W5CoRu5Pt (Imm2, no. 44); GGA-PBEsol; D(E) averaged from about 0.4 eV below to about 0.4 eV above EF: 0.858 states/eV per atom
CaPr2Sc2O7 (I4/mmm, no. 139), on the lattice of SrPr2Sc2O7; GGA-PBEsol; average nearest-neighbor distance ⟨dNN⟩: 2.140 Å; average Ca-site bond length (12 nearest neighbors): 2.949 Å
Pt7Ni4 (P-1, no. 2); vdW-DF-cx; magnetization M: 0.42 μ_B/atom
ordered Mg0.5Zn0.5S (Pmc21, no. 26), -3.6% uniaxial strain along [010]; MS2; electron band mass: 0.24 m_0
Al4S4TeSe (Cm, no. 8); rev-vdW-DF2; hole effective mass mh* harmonically averaged over directions: 0.402 m_0
Ca5PdCu4 (P4/mmm); r²SCAN; volume per atom: 22.0 Å³ per atom
MgZn3STe3 (Amm2); PET-OMat-S (machine-learned potential); polycrystalline shear modulus in the Voigt-Reuss-Hill approximation: 17.90 GPa; Young's modulus (Voigt–Reuss–Hill average): 47.03 GPa; isotropic Poisson ratio (VRH): 0.314; vL (polycrystal): 3.765 km s⁻¹; speed of sound (shear waves, polycrystal): 1.962 km s⁻¹; Debye temperature from elastic wave velocities: 214.3 K
wolframite-type GaTaO4 (P2/c), +2% biaxial strain in the (010) plane, other dimensions held; LAK; calculated band gap Eg: 4.09 eV [lab value: unstrained GaTaO4 (P2/c): band gap = 4.61 eV (powder, diffuse reflectance)]